Calculated properties

HSE06 run on tetragonal CsCuC₂ (P4/mmm), in the RbCuC₂ lattice finished: calculated band gap = 2.7 eV
HISS run on tetragonal CaLa₂Hg₃ (P4/mmm) finished: volume = 29 Å³ per atom
AK13 run on CsCl-type H₄NF, shear strain of +1.5% between the [110] and [001] directions finished: calculated smallest direct gap = 8.696 eV
r²SCAN run on WCu3 (P63/mmc), on the lattice of WIr3 finished: calculated band gap = 0.0 eV
LAK run on monoclinic ordered Ga₀.₅Al₀.₅BN₂ (Pm), biaxially strained by +3% in the (010) plane finished: energy relative to the unstrained cell = 29.24 meV/atom, mean in-plane stress, positive in tension = 18.70 GPa
HSE06 run on trigonal ordered Mg₀.₅Zn₀.₅S (P3m1) finished: calculated band gap = 3.7 eV
MACE-MPA-0 (machine-learned potential) run on cubic MnPd₂Pb (Fm-3m) finished: bulk modulus = 107 GPa
LDA run on Ga2Al3Bi5 (I-4m2) finished: shear modulus (Hill average) = 25.73 GPa, Young's modulus (Hill average) = 65.21 GPa, elastic constant C11 = 85.20 GPa, elastic constant C12 = 20.52 GPa, elastic constant C13 = 34.60 GPa, elastic constant C33 = 70.01 GPa
r²SCAN run on tetragonal La₅TiIn₂N₂ (I4/mmm) finished: density = 6.676 g/cm³, mean distance to the nearest neighbour = 2.604 Å, lattice constant a = 7.272 Å, lattice constant c = 9.407 Å, mean distance from the Ti site to its 2 nearest neighbours = 1.994 Å
PBEsol run on La4Se3O4 (Amm2), -2.4% biaxial strain in the (010) plane (remark: doubtful: the k-mesh, or the interpolation on it, may be too coarse) finished: mean electronic relative permittivity = 12.34
r²SCAN run on InAl4P5 (R3m), +0.5% biaxial strain in the (0001) plane finished: volume = 22 Å³ per atom
r²SCAN run on orthorhombic ordered Sr₀.₅Ca₀.₅ZrO₃ (Imm2), in the SrCaTi₂O₆ lattice finished: lowest optical phonon at the zone centre (negative if imaginary) = -98.77 cm⁻¹
r²SCAN run on TaVNi6 (Cmmm), +3% uniaxial strain along [100] finished: volume = 12 Å³ per atom
HSE06 run on Al5N2As2Sb (R3m) (remark: doubtful: it includes the strain energy of another functional's geometry) finished: energy of formation = -0.4 eV per atom
PBEsol run on rock salt zirconium mononitride finished: density of states within about 0.2 eV of the Fermi level = 0.325 states/eV per atom, mean Fermi velocity = 10.39 10⁵ m/s, Drude plasma energy (mean over directions) = 8.922 eV, resistivity times mean free path, ρλ (mean over directions) = 6.580 10⁻¹⁶ Ω m² [expt.: ZrN (Fm-3m): plasma energy = 7.66 eV (film, 295 K, Drude-Lorentz fit to published optical spectra)]
vdW-DF2 run on rhombohedral ZnPSe₃ (R-3) finished: energy of formation = -0.3 eV per atom
PBEsol run on tetragonal ordered Nb₀.₈₇₅Ta₀.₁₂₅ (I4/mmm) finished: bulk modulus = 186 GPa
r²SCAN run on trigonal BaLaNi₂As₂ (P-3m1) finished: density of states within about 0.2 eV of the Fermi level = 0.399 states/eV per atom, Drude plasma energy (mean over directions) = 3.177 eV, Drude plasma energy (in the basal plane) = 3.852 eV, resistivity times mean free path, ρλ (mean over directions) = 25.13 10⁻¹⁶ Ω m², resistivity times mean free path, ρλ (in the basal plane) = 17.15 10⁻¹⁶ Ω m², resistivity times mean free path, ρλ (along c) = 362.9 10⁻¹⁶ Ω m²
r²SCAN run on monoclinic Li₂PbBr₄ (C2/m) finished: static permittivity = 10
HSE06 run on cubic ordered Hf₀.₅Zr₀.₅Mn₂ (F-43m) finished: net moment = 1.8 μB per atom
HLE17 run on tetragonal ordered Ge₀.₁₂₅Si₀.₈₇₅ (I-42m), biaxially strained by +1% in the (001) plane finished: calculated band gap = 1.4 eV
PBEsol run on TiZr2N3 (P63/mmc) finished: density of states within about 0.4 eV of the Fermi level = 0.478 states/eV per atom
MACE-MPA-0 (machine-learned potential) run on rhombohedral Nb₅W₃ (R32) finished: shear modulus (Hill average) = 41.99 GPa, Young's modulus (Hill average) = 117.9 GPa, highest zone-centre vibration of the computed cell = 197.9 cm⁻¹, energy of mixing from W and Nb in the Pm-3n structure = 39.64 meV/atom, Poisson's ratio (Hill average) = 0.404, longitudinal speed of sound in a polycrystal = 4.667 km/s
rVV10 run on rhombohedral Sn₂TiSiO₆ (R3) finished: bulk modulus = 47 GPa